DFT results

At the PET-OMat-S (machine-learned potential) level, AuCuRuV [Pmmm] shows a lowest optical phonon at the zone centre (negative if imaginary) of 51.22 cm⁻¹. At the RPA@r2SCAN level, GaPdMg [I4mm] shows a formation energy of -0.58 eV per atom. According to LDA, CdBaO₂ [Pnma] has a volume of 16.0 Å³ per atom. Experimentally, it has a volume of 16.86 Å³/atom (diffraction). At the MGGAC level, Ga₅As₄Sb [R3m] shows a mean electron effective mass of 0.10 electron masses.